Calculations on Pt$_2$ZrGe (Cmcm, No. 63) with hybrid DFT (HSE06) yield a theoretical energy band gap of 0.00 eV.
Calculations on MgCO3 (P321) with DFT (r2SCAN) yield a theoretical energy band gap of 5.65 eV.
With hybrid DFT (HSE06), we obtain for C$_8$H$_{12}$Cl$_4$N$_4$S$_2$Zn (P$\bar{1}$, No. 2) a theoretical energy band gap of 4.09 eV.
Calculations on SrZnNpO$_5$ (C2/c, No. 15) with hybrid DFT (HSE06) yield a theoretical energy band gap of 3.65 eV.
Calculations on CsCaPdF$_6$ (Imma, No. 74) with hybrid DFT (HSE06) yield a theoretical energy band gap of 3.15 eV.
With hybrid DFT (HSE06), we obtain for Mn(SeO$_4$)$_2$ (C2/m, No. 12) a theoretical energy band gap of 3.52 eV.
With hybrid DFT (HSE06), we obtain for GeAs (R-3m) a theoretical energy band gap of 0.00 eV. In the lab, GeAs (monoclinic layered, C2/m) shows a band gap of 0.8 eV (single crystal, 77 K, scanning tunnelling spectroscopy).
With hybrid DFT (HSE06), we obtain for CuCrHfS$_4$ (P2/m, No. 10) a theoretical energy band gap of 1.10 eV.
With hybrid DFT (HSE06), we obtain for Tl$_3$Ca$_2$Cl$_7$ (Cmmm, No. 65) a theoretical energy band gap of 4.27 eV.
With hybrid DFT (HSE06), we obtain for Cu$_3$MoO$_3$F$_3$ (R3, No. 146) a theoretical energy band gap of 1.89 eV.
Calculations on Fe3Al2Si3O12 (Cc) with hybrid DFT (HSE06) yield a theoretical energy band gap of 3.91 eV.
With hybrid DFT (HSE06), we obtain for Hg$_2$ReBr$_8$ (C2/m, No. 12) a theoretical energy band gap of 2.14 eV.
Calculations on Hf$_2$ZrPd$_4$Si$_4$ (Immm, No. 71) with DFT (r2SCAN) yield a theoretical energy band gap of 0.00 eV.
Calculations on Ca$_2$PdSn (Amm2, No. 38) with hybrid DFT (HSE06) yield a theoretical energy band gap of 0.00 eV.
With DFT (r2SCAN), we obtain for Ba6Rh2Au (C2/m) a theoretical energy band gap of 0.00 eV.
With hybrid DFT (HSE06), we obtain for Rb$_3$InO$_3$ (C2/m, No. 12) a theoretical energy band gap of 3.42 eV.
With r2SCAN+rVV10, we obtain for C$_{22}$H$_{16}$F$_6$O$_2$S$_2$ (P$\bar{1}$, No. 2) a theoretical energy band gap of 2.39 eV.
With hybrid DFT (HSE06), we obtain for KSb$_2$O$_4$(PO$_4$) (C2/c, No. 15) a theoretical energy band gap of 4.41 eV.
With DFT (r2SCAN), we obtain for Cu$_6$Zn$_8$Ga (R$\bar{3}$, No. 148) a theoretical energy band gap of 0.00 eV.
With hybrid DFT (HSE06), we obtain for Li$_4$GdOsO$_6$ (C2, No. 5) a theoretical energy band gap of 2.82 eV.
With DFT (r2SCAN), we obtain for K$_5$Tl(CO$_3$)Se$_3$ (P$\bar{1}$, No. 2) a theoretical energy band gap of 1.98 eV.
With hybrid DFT (HSE06), we obtain for CaVF5 (P21/c) a theoretical energy band gap of 3.78 eV.
With hybrid DFT (HSE06), we obtain for Li$_4$(OH)$_3$Br (P2$_1$/m, No. 11) a theoretical energy band gap of 6.19 eV.
With hybrid DFT (HSE06), we obtain for Cr$_3$P$_2$ (Pnma, No. 62) a theoretical energy band gap of 0.00 eV.